## CaAl2HfO6 in Imm2, #44
PET-OMat-S (machine-learned potential) results
volume: 10.2 Å³/atom

## Mg2CuZnO4 in P4mm, #99
MACE-MPA-0 (machine-learned potential) results
c44: 85.80 GPa
Hill-averaged Poisson ratio: 0.324
aggregate compressional wave velocity VP: 6.933 km/s
polycrystalline shear wave velocity: 3.537 km/s
elastic Debye temperature θD: 550.9 K

## Hg2Cd2S3Se in P3m1
r²SCANh results
calculated direct gap Eg,dir: 0.756 eV

## FeNi in P4/mmm, #123, on the lattice of FePt
GGA-PBEsol results
frequency of the lowest Γ-point optical mode (negative values denote imaginary frequencies): 138.5 cm^-1

## MoSSe in P3m1, #156, +1.5% biaxial strain in the (0001) plane, other dimensions held
HSE06@PBE results
calculated electronic band gap: 0.81 eV
lab value: MoSSe (P3m1): band gap = 1.96 eV (film, 1 layer, 13 K, scanning tunnelling spectroscopy)

## Li9Ge4 in P6_3/mmc, #194
GGA-PBE results
a-axis lattice constant: 4.475 Å
length of lattice vector c: 23.79 Å
density: 2.841 g/cm^3
mean NN distance: 2.604 Å
lab value: Li9Ge4 (Cmcm): density = 2.62 g/cm³ (directly measured, not X-ray density)

## Pt2Ni6GeSi7 in Pm, #6, at 5 GPa
r²SCAN results
volume: 12.6 Å³/atom

## elpasolite K2NaAlF6, +1% biaxial strain in the (110) plane
PBE+D3 results
ΔE vs. the undeformed cell: 0.415 meV per atom
average in-plane stress (tensile positive): 0.878 GPa

## ordered Ga0.5Al0.5As in Cm, #8
LDA results
volume: 22.3 Å³/atom

## NbSi4C5 in I-4m2, +1% uniaxial strain along [001]
GFN1-xTB (tight binding) results
electronic density of states near the Fermi level (within about 0.2 eV): 0.443 states/eV per atom
ΔE vs. the undeformed cell: 0.624 meV per atom
applied uniaxial stress (σ > 0 for tension): 1.997 GPa

## Sn2S3Se in Cm, Cm order
LDA+SOC results
remark: doubtful: it includes the strain energy of another functional's geometry
energy relative to the P2/m ordering: 0.149 meV per atom

## TiMoCo6 in P4/mmm, #123
GGA-PBEsol results
density: 9.326 g/cm^3
mean NN distance: 2.490 Å
a-axis lattice constant: 4.998 Å
length of lattice vector c: 3.545 Å
mean distance between the titanium site and the 12 closest atoms: 2.507 Å

## CsCl-type CsI
GGA-PBEsol results
calculated direct gap Eg,dir: 4.113 eV
lab value: band gap = 6.3 eV (B2 (CsCl-type))

## Pb3CdSeTe3 in Pmmm, -1.2% uniaxial strain along [010]
GGA-PBEsol results
remark: doubtful
ΔE vs. the undeformed cell: 1.807 meV per atom

## BaCaTi2O6 in I-42m, #121
SevenNet-0 (machine-learned potential) results
volume: 12.4 Å³/atom

## MoSeTe in P63mc, +1.6% biaxial strain in the (0001) plane
PBE+D3(BJ) results
remark: without LO-TO splitting
highest-frequency Γ mode without LO–TO splitting: 318 cm^-1